formula & space group & case & theory & remark & result & lab value \\
\hline
orthorhombic ordered W0.5Mo0.5O3 & Pmm2 & - & PET-OMat-S (machine-learned potential) & without LO-TO splitting & top zone-centre optical mode 917 cm^-1 & - \\
tetragonal ordered Hf0.5Zr0.5O2 & P-4m2 & in the unit cell of HfGeO4 & GGA-PBE & - & lowest zone-center optical phonon frequency (negative if imaginary) 102.0 cm^-1; mean electronic dielectric constant ε∞ 5.207; orientationally averaged refractive index in the long-wavelength limit 2.282; extraordinary minus ordinary refractive index -0.048 & - \\
layered perovskite strontium pyroniobate & Cmc2_1 & (100)-plane biaxial strain: -1% & r²SCAN & - & average volume per atom 13.7 Å³/atom & unstrained Sr2Nb2O7 (Cmc21): volume 13.58 Å³/atom (diffraction) \\
monoclinic Cd6SSe3Te2 & C2/m & - & GGA-PBEsol & - & average volume per atom 23.4 Å³/atom & - \\
monoclinic ordered Sn0.5Ge0.5Te & Cm & - & PBE0 & - & calculated electronic band gap 1.09 eV & - \\
tetragonal Ag2HfSrSb4 & P4mm & under 2 GPa & GGA-PBE & - & average volume per atom 24.5 Å³/atom & - \\
Ba2YNbO6 & Fm-3m & -0.5% biaxial strain in the (111) plane & GGA-PBE & - & average volume per atom 15.3 Å³/atom & unstrained Ba2YNbO6 (Fm-3m): volume 14.99 Å³/atom (diffraction) \\
rhombohedral NbTaLi2O6 & R3 & (0001)-plane biaxial strain: -2% & GGA-PBEsol & - & average volume per atom 10.2 Å³/atom & - \\
trigonal NiPd & P-3m1 & - & EAM (force field) & - & lowest zone-center optical phonon frequency (negative if imaginary) 65.44 cm^-1 & - \\
trigonal MoHfCN & P3m1 & - & GGA-PBE & - & mean density of states in a window of roughly ±0.2 eV centred on EF 0.378 states/eV per atom; Fermi velocity averaged over the Fermi surface 3.448 10⁵ m/s & - \\
monoclinic PtHfS4 & P2/m & +2% biaxial (100) strain at constant perpendicular cell length & PBE+rVV10L & - & calculated electronic band gap 0.61 eV & - \\
trigonal ordered Ga0.5Al0.5P & P3m1 & uniaxially strained by +0.5% along [0001] & PBE+D3(BJ) & - & average volume per atom 20.3 Å³/atom & - \\